Calculated properties

When CsCl-type CsBr (Pm-3m) is calculated with revTPSS, the atomic volume is 41 Å3/atom.
When full-Heusler Ni₂VSn is calculated with r2SCANh, the atomic volume is 14 Å3/atom. Measurements on it find a volume of 13.74 Å³/atom (diffraction).